{"formula": "CdPd15Si8", "sg": "Cm", "xc": "r2SCAN meta-GGA", "unit-cell parameter a [Å]": 12.80, "cell parameter along the b axis [Å]": 7.372, "lattice parameter c [Å]": 9.763}
{"formula": "Ti₂WAl₉", "sg": "P4/mmm", "xc": "DFT (PBEsol)", "unit-cell parameter a [Å]": 3.960, "lattice parameter c [Å]": 11.70}
{"formula": "table salt (NaCl)", "xc": "r2SCAN meta-GGA", "unit-cell parameter a [Å]": 5.585, "lab value": "a = 5.64 Å (halite)"}
{"formula": "ordered SnS₁.₅Se₀.₅", "sg": "Cm", "xc": "PBE+D3(BJ)", "unit-cell parameter a [Å]": 13.37, "cell parameter along the b axis [Å]": 3.713, "lattice parameter c [Å]": 6.420, "D_calc [g cm⁻³]": 4.895, "mean distance to the closest neighbouring atom [Å]": 2.606, "angle β between the conventional lattice vectors a and c [degrees]": 118.6}
{"formula": "matlockite-type SrFCl", "sg": "P4/nmm", "xc": "DFT (PBE)", "unit-cell parameter a [Å]": 4.165, "lattice parameter c [Å]": 7.053, "D_calc [g cm⁻³]": 3.856, "mean distance to the closest neighbouring atom [Å]": 2.720, "average distance from Sr to its 4 nearest neighbors [Å]": 2.516, "lab value": "a = 4.129 Å (PbFCl type)"}
{"formula": "wurtzite-derived Zn₃WN₄", "xc": "r2SCAN meta-GGA", "unit-cell parameter a [Å]": 6.524, "cell parameter along the b axis [Å]": 5.647, "lattice parameter c [Å]": 5.318, "D_calc [g cm⁻³]": 7.391, "mean distance to the closest neighbouring atom [Å]": 1.932, "average distance from Zn to its 4 nearest neighbors [Å]": 2.039, "lab value": "a = 6.56, b = 5.681, c = 5.324 Å (synchrotron powder XRD, on the paper's own axes)"}
{"formula": "TaMoS₄", "sg": "Pm", "xc": "PBE+D3(BJ)", "unit-cell parameter a [Å]": 5.614, "cell parameter along the b axis [Å]": 3.235, "lattice parameter c [Å]": 6.164, "D_calc [g cm⁻³]": 6.314, "mean distance to the closest neighbouring atom [Å]": 2.421, "angle β between the conventional lattice vectors a and c [degrees]": 107.8}
{"formula": "Ca₂AsH", "sg": "P4/mmm", "case": "As-site P, 1 in 8", "xc": "DFT (PBEsol)", "unit-cell parameter a [Å]": 4.693, "lattice parameter c [Å]": 3.828, "average distance from the impurity site to the 8 nearest atoms [Å]": 2.999, "volumetric strain based on volume per atom [%]": -0.709}
{"formula": "Mn₃Sn", "sg": "P6₃/mmc", "xc": "DFT (PBE)", "unit-cell parameter a [Å]": 5.449, "lattice parameter c [Å]": 4.315, "D_calc [g cm⁻³]": 8.487, "mean distance to the closest neighbouring atom [Å]": 2.532, "minimum interatomic distance [Å]": 2.466, "lab value": "a = 5.67, c = 4.53 Å (diffraction)"}
{"formula": "ordered In₀.₃₇₅Ga₀.₆₂₅Sb", "sg": "Pm", "xc": "DFT (PBE)", "unit-cell parameter a [Å]": 7.834, "cell parameter along the b axis [Å]": 4.504, "lattice parameter c [Å]": 14.94}
{"formula": "epsilon-Ag3Sn", "sg": "Pmmn", "xc": "DFT (PBEsol)", "unit-cell parameter a [Å]": 4.768, "cell parameter along the b axis [Å]": 5.920, "lattice parameter c [Å]": 5.146, "D_calc [g cm⁻³]": 10.11, "mean distance to the closest neighbouring atom [Å]": 2.921, "minimum interatomic distance [Å]": 2.916, "lab value": "a = 2.99, c = 4.81 Å (on the paper's own axes), density 9.83 g/cm³ (aged filings)"}
{"formula": "YFe₂Si₂", "sg": "I4/mmm", "xc": "DFT (PBEsol)", "unit-cell parameter a [Å]": 3.917, "lattice parameter c [Å]": 9.440, "lab value": "a = 3.91, c = 9.92 Å (powder)"}
{"formula": "Ge₃Si₁₁", "sg": "Cm", "case": "Ge-site Sn (site 2 of 3), 1 in 6", "xc": "r2SCAN meta-GGA", "unit-cell parameter a [Å]": 27.86, "cell parameter along the b axis [Å]": 3.904, "lattice parameter c [Å]": 5.515, "average distance from the impurity site to the 4 nearest atoms [Å]": 2.552, "volumetric strain based on volume per atom [%]": 1.705}
{"formula": "Sn3Ge2Si", "sg": "P3m1", "case": "P substituting for Ge (next to 4 Sn), 25% P", "xc": "DFT (PBE)", "unit-cell parameter a [Å]": 4.391, "lattice parameter c [Å]": 10.47, "average distance from the impurity site to the 4 nearest atoms [Å]": 2.628, "volumetric strain based on volume per atom [%]": -0.049}
{"formula": "SnSiO4", "sg": "Cmmm", "xc": "DFT (PBE)", "unit-cell parameter a [Å]": 6.331, "cell parameter along the b axis [Å]": 6.503, "lattice parameter c [Å]": 2.978, "D_calc [g cm⁻³]": 5.711, "mean distance to the closest neighbouring atom [Å]": 1.858, "minimum interatomic distance [Å]": 1.785}
{"formula": "HfSnSi₂O₈", "sg": "Cmm2", "case": "O-site Cl (site 4 of 4), 1 in 16", "xc": "DFT (PBE)", "unit-cell parameter a [Å]": 6.869, "cell parameter along the b axis [Å]": 6.337, "lattice parameter c [Å]": 6.083, "average distance from the impurity site to the 3 nearest atoms [Å]": 2.474, "volumetric strain based on volume per atom [%]": 7.561}